Computed values

Compound  Symmetry  Case  Theory  Remark  Heat of formation [eV per atom]  measured
Pb5C2Ge3  I-4m2  -  PET-OMAD-S (machine-learned potential)  -  0.86  -
In3As2Sb  I-4m2  -  WC  -  -0.14  -
Ag2Cu7Sn3  P3m1  -  PBE+D3(BJ)  doubtful: it includes the strain energy of another functional's geometry  0.06  -
TiCoCuAl  Pmm2  -  SCAN  doubtful: it includes the strain energy of another functional's geometry  -0.21  -
Ca2YNbO6  Cc  -  r2SCAN  -  -3.30  -
cobalt arsenide  P6_3/mmc  -  WC  doubtful: it includes the strain energy of another functional's geometry  -0.27  CoAs (Pnma): formation enthalpy = -40.6 kJ/mol (298.15 K)
Ga2SbF  P-6m2  -  LDA  doubtful: it includes the strain energy of another functional's geometry  -0.59  -
ScGeSbTe4  P2  -  PET-OMat-S (machine-learned potential)  -  -0.38  -
Li4TiH4  I4/m  -  PBEsol  -  -0.20  -
AgPdSi2  Cmcm  -  PBE  -  -0.06  -
LiMgAlF6  P312  -  PET-MAD-S 1.6 (machine-learned potential)  -  -3.73  -
M'-type yttrium tantalate  -  input structure in space group P2/c  SevenNet-l3i5+D3(BJ) (machine-learned potential)  -  -3.31  formation enthalpy = -2067 kJ/mol, or -3.571 eV/atom (M' monoclinic, powder, 298 K, oxide melt solution calorimetry with literature oxide enthalpies)